Computed values

At the r2SCAN+U level, the (10-12) facet of FeLaO₆Te (P-31c) (remark: with the H2O split) shows an adsorption energy of H2O on a metal or metalloid ion of -1.35 eV and an adsorption energy of H2O on a metal or metalloid ion less that of NH3 of -0.12 eV.
At the hybrid DFT (HSE06) level, double perovskite Ba₂MnMoO₆ shows a largest atomic moment of 4.23 μB, a magnetisation of 0.00 T and a lead of parallel spins over the best other order of -11 meV per magnetic atom. Measurements on it find an ordered moment of 3.87 μB (for Mn, 1.5 K, neutron powder diffraction).
According to DFT (r2SCAN), the (0 0 1) facet of La₃Pt₄Zn₄ (Immm) has a work function of 3.52 eV.
According to r2SCAN+rVV10, double perovskite strontium copper tellurate has a density-of-states mass of the electrons of 2.23 mₑ, a density-of-states mass of the holes of 1.27 mₑ, an electrons' least distance to the next band, among the states near their edge of 3.71 eV, an electron mass in the lightest direction of 1.24 mₑ, an electron mass in the heaviest direction of 2.98 mₑ and a distance from the electrons' edge to the other spin's of 1.42 eV.
According to DFT (r2SCAN), the (0 0 1) facet of beta-sulfate of potash has a surface energy of 0.29 J/m2.
At the PET-MAD corrected by r2SCAN, by classical dynamics level, L12 Pt₃Zr (temperature: 1600) shows a mean linear thermal expansion from 300 K to 1600 K in dynamics under a potential corrected by DFT of 10.5 10⁻⁶/K.
At the DFT (r2SCAN) level, Ca₆FNSn₂ (Fm-3m) shows a shear modulus of 43 GPa and a Young's modulus of 100 GPa.
According to DFT (r2SCAN), a neutral Sr vacancy in Sr2AgZn (Amm2) (Sr-rich) has a defect formation energy of 1.61 eV.
According to DFT (r2SCAN), Fe₂Ga₃Mn₄ (I4/mmm) has a volume of 13.7 Å³/atom.
According to an optimally tuned hybrid with spin-orbit coupling, Li₅O₅Ta (C2/m) has a computed band gap of 6.57 eV.
At the r2SCAN+rVV10 level, Ca₃MoO₆ (R-3) shows a density of 3.80 g/cm³, an energy above competing phases of 2 meV/atom and a cohesive energy of 5.95 eV/atom.
According to DFT (r2SCAN), the (111) surface of Ca2Mg2P3 (C2/m) has a surface energy of 0.74 J/m2.
According to DFT (r2SCAN), the (0 0 1) facet of ScYZn (P4/nmm) (remark: on (001), next to Y) has a barrier to splitting adsorbed NH3 in r2SCAN of 0.73 eV, a transition-state energy for splitting NH3 in r2SCAN of -0.078 eV and an energy of NH3's fragments side by side in r2SCAN of -2.56 eV.
According to DFT (r2SCAN), Fe4GeAs3 (Pm) has a net moment of 0.00 μB/atom.
At the DFT (r2SCAN) level, GaNO₂Zn₂ (Cmc2₁) shows a volume of 11.7 Å³/atom.
According to DFT (r2SCAN), O₁₂Rb₂TiW₃ (R-3m) has a volume of 14.9 Å³/atom.